Simulation summary

Zr$_{3}$Hf$_{2}$N$_{4}$ in C2/m, No. 12, (001) surface plane by DFT-r2SCAN => work function 3.27 eV
TaTiN$_{3}$ in Pnma, No. 62 by DFT-HSE06 => calculated band gap 0.00 eV
ZrMgO$_{3}$ in R3c, No. 161, Ga$_\text{Zr}$ defect by r2SCAN, against HSE06's band edges => defect's acceptor level, above the valence-band top 1.52 eV, defect's deepest level, from the nearer band edge 1.52 eV
PtVO4 in I41md by DFT-HSE06 => magnetic moment 0.00 μB per atom
TlTcZr$_{2}$ in Fm-3m, No. 225 by DFT-r2SCAN => bulk modulus 143 GPa
In$_{4}$IrLa in Cmcm, No. 63 by RPBE => adsorption energy of N by RPBE 0.24 eV
GdNaBr$_{4}$ in P2/c, No. 13 by r2SCAN+rVV10 => formation energy -1.99 eV per atom
MgSb$_{4}$Te$_{7}$ in P-3m1, No. 164 by a fit to the RPA's screening (on r2SCAN's bands) => inverse range of the screening 1.15 Å⁻¹
Ti$_{4}$Bi$_{2}$O$_{11}$ in C2/m, No. 12 by r2SCANh => magnetic moment 0.00 μB per atom
Pt2Mo-type Ni$_{2}$V in Immm, No. 71, (013) surface plane, spin-paired calculation by r2SCAN+rVV10 => surface energy 3.10 J/m²
HgCd2S3 in Cc by HSE06+D3 => calculated least direct gap 1.57 eV, calculated band gap with spin-orbit coupling 1.56 eV, density 5.86 g/cm³, energy above competing phases 5 meV/atom
SrS$_{3}$ in Aea2, No. 41 by DFT-r2SCAN => calculated band gap 1.32 eV
Bi6WO12 in R-3 by r2SCAN+rVV10 => volume 15.2 Å³ per atom
AgBSe$_{2}$ in I-42d, No. 122, Co$_\text{B}$ defect by the study of a defect (r2SCAN, against HSE06's band edges) => defect's formation energy in mid-gap, under the growth that favours it -0.39 eV
Ir$_{4}$Ni in I4/m, No. 87 by DFT-r2SCAN => volume 13.6 Å³ per atom
InAg$_{2}$BSe$_{4}$ in I-4, No. 82 by r2SCAN+rVV10 => magnetic moment 0.00 μB per atom
Ti$_{6}$Ba$_{2}$O$_{13}$ in C2/m, No. 12 by DFT-r2SCAN => magnetic moment 0.00 μB per atom
Cu$_{2}$CaO$_{2}$ in I4$_{1}$/amd, No. 141, neutral V$_\text{O}$ defect, in the oxygen-rich limit by DFT-r2SCAN => formation energy 4.03 eV
gamma-Ni$_{31}$Si$_{12}$, Cl$_\text{i}$ defect by DFT-r2SCAN (remark: with the framework broken) => binding energy of one added Cl atom -2.72 eV
tetradymite-type Bi$_{2}$Te$_{2}$Se by vdW-DF-cx => density 7.80 g/cm³, energy above competing phases -12 meV/atom; vs lab value: density 8.08 g/cm³ (kawazulite, calculated from X-ray cell)
CaPt4Ga2 in P42/mnm, (211) surface by DFT-PBEsol => surface energy 1.44 J/m²
Cd$_{4}$PdSr in Pmma, No. 51, (012) surface plane by DFT-r2SCAN => work function 3.43 eV
Zn$_{3}$K$_{2}$Se$_{4}$ in Ibam, No. 72 by r2SCAN+rVV10 => shear modulus 14 GPa, Young's modulus 36 GPa
Sb2Te2S in R-3m by r2SCAN+D4 => step in the vacuum level across a free layer 0.00 eV
Bi2Se in P-3m1 by rev-vdW-DF2 => density 8.65 g/cm³, energy above competing phases 4 meV/atom, states at Fermi level 0.08 per eV per atom
Al$_{16}$Rh$_{7}$Hf$_{6}$ in Fm-3m, No. 225 by DFT-r2SCAN => density 8.10 g/cm³, energy above competing phases -25 meV/atom, cohesive energy 5.47 eV/atom, states at Fermi level 0.55 per eV per atom
Mg$_{3}$Te$_{2}$Se in Cc, No. 9 by r2SCANh => calculated least direct gap 3.45 eV, density 3.64 g/cm³, energy above competing phases 13 meV/atom
Sr2NiTeO6 in P-1 by DFT-HSE06 => volume 12.4 Å³ per atom; vs lab value: Sr2NiTeO6 (C2/m): volume 12.33 Å³/atom (diffraction)
Ga$_{3}$Nb$_{12}$Ge in Pmmm, No. 47 by DFT-r2SCAN => magnetic moment 0.00 μB per atom
Mo$_{13}$V$_{2}$ in P-1, No. 2, (10-1) surface plane by DFT-r2SCAN => work function 4.01 eV
GaMgCuTe$_{3}$ in Cm, No. 8 by r2SCAN+rVV10 => bulk modulus 49 GPa
TlSbTe$_{2}$ in R-3m, No. 166 by DFT-r2SCAN => shear modulus 20 GPa, Young's modulus 50 GPa